Simulation summary

Within HSE06, orthorhombic tellurium dioxide (Fdd2) is found to have a theoretical smallest direct gap of 5.132 eV. In the lab, TeO2 (alpha-TeO2 (paratellurite), P41212) shows a smallest direct gap of 3.79 eV (powder, diffuse reflectance spectroscopy).
orthorhombic Mg2Pt3Zn3 intermetallic (Amm2) was studied in PET-MAD-S 1.6 (machine-learned potential), where its volume equals 15 Å³ per atom.
Within PBEsol, orthorhombic Sc3Sb2S (Immm) is found to have an elastic Debye temperature of 348.5 K.
rhombohedral Ni6In5Sn intermetallic (R32) (shear strain of +1.5% between the [0001] and [1-100] directions) was studied in r²SCAN (remark: without LO-TO splitting), where its highest zone-center phonon equals 228 cm⁻¹.
Ag4Zn2InGa (Cmmm) (+1.5% uniaxial strain along [001]) was studied in rMS-RPBEl (remark: doubtful: it relaxed to a cell whose proportions differ from the given one's by over 8%), where its volume equals 17 Å³ per atom.
Within PET-OMat-S (machine-learned potential), AcAg2BS4 (I222) (-1.2% uniaxial strain along [100]) (remark: without LO-TO splitting) is found to have a highest zone-center phonon of 615 cm⁻¹.
Within M06-SX, Nb2MoNi (P4/mmm) is found to have a density of states within about 0.2 eV of the Fermi level of 0.504 states/eV per atom and a mean Fermi velocity of 5.426 10⁵ m/s.
cubic CsRbNaAlH6 (F-43m) was studied in HSE06+BSE, where its binding energy of the lowest direct exciton equals 0.565 eV and its refractive index at 589 nm with excitons equals 2.030.
Within HSE06, Cd3Pt4Li (I4/mmm) is found to have a formation energy of -0.5 eV per atom.
rhombohedral Li2TeI6 (R-3) was studied in HSE06+D3, where its density equals 4.646 g/cm³, its mean distance to the nearest neighbour equals 2.941 Å, its lattice constant a equals 7.291 Å, its lattice constant c equals 21.03 Å and its mean distance from the Li site to its 3 nearest neighbours equals 2.968 Å.
rhombohedral CsLuTe2 (cesium lutetium telluride) (R-3m) was studied in PET-OMAD-S+D3(BJ) (machine-learned potential), where its shear modulus (Hill average) equals 16.52 GPa, its Young's modulus (Hill average) equals 42.24 GPa, its elastic constant C11 equals 48.29 GPa, its elastic constant C12 equals 15.33 GPa, its elastic constant C13 equals 25.50 GPa and its elastic constant C33 equals 64.23 GPa.
Within PBEsol, rhombohedral Mg2Cu3S4Te (R3m) (-3% uniaxial strain parallel to [0001]) is found to have a density of states within about 0.2 eV of the Fermi level of 0.670 states/eV per atom, an energy relative to the unstrained cell of 5.131 meV/atom and a uniaxial stress, positive in tension of -2.541 GPa.
Within HSE06, TaNbTi2C3 (R3m) (on the lattice of TaNbW2C3) is found to have a density of states within about 0.2 eV of the Fermi level of 0.352 states/eV per atom.
Within SevenNet-l3i5 (machine-learned potential), Y2Ir3Ga (R-3m) is found to have a volume of 18 Å³ per atom.
Within r²SCAN, tetragonal W5MoSi2 (tungsten molybdenum silicide) (P-4m2) is found to have a formation energy of -0.1 eV per atom.
cubic MgY3N (magnesium yttrium nitride) (Pm-3m) (-1.5% isotropic strain within the (001) plane) was studied in PET-OMAD-S (machine-learned potential), where its energy relative to the unstrained cell equals 4.787 meV/atom and its mean in-plane stress, positive in tension equals -2.429 GPa.